compound & symmetry & observed & method & volume per atom [A^3/atom] \\
\hline
tetragonal CsAu$_2$As & P4$_1$2$_1$2 & - & r2SCAN & 35.8 \\
hexagonal LuAuSi & P$\bar{6}$m2 & - & r2SCAN & 19.4 \\
tetragonal Zn$_2$SiSe$_4$ & I$\bar{4}$2m & - & HSEsol & 23.4 \\
Ba3Ge7S17 & P1 & - & HSEsol & 24.6 \\
tetragonal MgRu$_2$Sb & I4/mmm & - & r2SCAN & 15.3 \\
monoclinic RbLiP$_2$O$_6$ & C2 & RbLiP2O6 (Fdd2): volume = 14.33 Å³/atom (296 K, diffraction) & r2SCAN & 14.5 \\
tetragonal Nb$_2$Au & I4/mmm & - & r2SCAN & 17.9 \\
hexagonal LiSnN & P6$_3$mc & - & optB86b-vdW & 15.1 \\
tetragonal NaFeN & P4/nmm & - & r2SCAN+rVV10 & 15.9 \\
monoclinic Li$_2$BeF$_4$ & Cm & Li2BeF4 (R-3): volume = 10.82 Å³/atom (diffraction) & r2SCAN & 8.9 \\
monoclinic CoNi$_5$Ir & Cm & - & r2SCAN & 11.2 \\
cubic Rb$_2$NaAgF$_6$ & Fm$\bar{3}$m & - & r2SCAN & 16.0 \\
Rb2YInF6 & C2/c & - & r2SCAN & 20.8 \\
orthorhombic Cs$_3$Tl$_3$Bi$_2$ & Cmcm & - & PBE & 51.7 \\
chalcopyrite LiInSe$_2$ & - & - & r2SCANh & 26.2 \\
tetragonal SrCoO$_3$ & P4/mmm & SrCoO3 (Pm-3m): volume = 11.23 Å³/atom (diffraction) & r2SCAN+U & 11.2 \\
tetragonal K$_3$AgS$_2$ & P4$_2$/mcm & - & HSEsol & 30.5 \\
CaMn(CO3)2 & R-3 & - & r2SCAN & 11.2 \\
orthorhombic LaAuIn$_2$ & Cmcm & - & PBE & 25.2 \\
monoclinic Mn$_4$Al$_5$Cr$_3$O$_{16}$ & P2 & - & r2SCAN+U & 10.2 \\
cubic LuRu$_2$In & Fm$\bar{3}$m & - & r2SCAN & 17.3 \\
tetragonal Ba$_3$Co$_2$Si$_2$F$_4$ & I4/mmm & - & r2SCAN & 19.7 \\
SrSbAs2 & C2/m & - & r2SCAN & 27.9 \\
hexagonal Sc$_5$Sb$_3$ & P6$_3$/mcm & - & PBEsol & 22.1 \\
thortveitite (Sc2Si2O7) & C2/m & volume = 11.47 Å³/atom (diffraction) & PBE & 11.8 \\
orthorhombic Cs$_2$Co$_3$Se$_4$ & Ibam & - & r2SCAN & 27.8 \\
AcMnSi & P4/nmm & - & r2SCAN & 24.6 \\
orthorhombic K$_3$Sc$_3$Ti$_2$O$_{10}$ & Cmcm & - & r2SCAN+rVV10 & 14.3 \\
epsilon-Lu$_2$S$_3$ & - & - & r2SCAN & 23.7 \\
trigonal CaCd$_2$Sb$_2$ & P$\bar{3}$m1 & volume = 28.44 Å³/atom (diffraction) & PBE & 29.5 \\
monoclinic NaLiB$_2$O$_4$ & P2$_1$/c & - & r2SCAN+rVV10 & 9.6 \\
tetragonal Fr$_2$CsYBr$_6$ & I4/m & - & r2SCAN+rVV10 & 43.5 \\